* 2H-tin disulfide: r²SCAN+rVV10 bulk elastic modulus 36 GPa; vs measured: bulk modulus 29 GPa (berndtite, single crystal, linear P-V fit to 5 GPa, static compression)
* W9O22N2 [Cmmm]: DFT (PBEsol) bulk elastic modulus 237 GPa
* Hf3SiO8 [P-43m]: DFT (r2SCAN) bulk elastic modulus 253 GPa
* thiospinel Co2S4Zn: DFT (r2SCAN) bulk elastic modulus 117 GPa
* chromium niobate [No. 113]: r²SCAN+U bulk elastic modulus 226 GPa; vs measured: CrNbO4 (alloy, P42/mnm): bulk modulus 180 GPa
* O6Pt2Zr [No. 136]: DFT (r2SCAN) bulk elastic modulus 240 GPa
* B1 magnesium sulfide: DFT (r2SCAN) bulk elastic modulus 80 GPa; vs measured: bulk modulus 78.9 GPa
* N6Sc5Zr [No. 12]: DFT (r2SCAN) bulk elastic modulus 222 GPa
* AuSi2P3 [Cc]: r²SCAN+rVV10 bulk elastic modulus 106 GPa
* magnesium germanium phosphide [No. 115]: DFT (r2SCAN) bulk elastic modulus 71 GPa
* Ge11Ni18Sc6 [No. 71]: DFT (r2SCAN) bulk elastic modulus 164 GPa
* AlTb3 [No. 221]: DFT (r2SCAN) bulk elastic modulus 51 GPa
* 2H-gold: DFT (r2SCAN) bulk elastic modulus 153 GPa; vs measured: Au (Fm-3m): bulk modulus 171 GPa
* Sm2O2(O2) [C2/m]: DFT (r2SCAN) bulk elastic modulus 150 GPa
* Ba4Ca2Sn9O24 [C2/m]: DFT (r2SCAN) bulk elastic modulus 111 GPa
* Sr2CuBi [Fm-3m]: r²SCAN+rVV10 bulk elastic modulus 36 GPa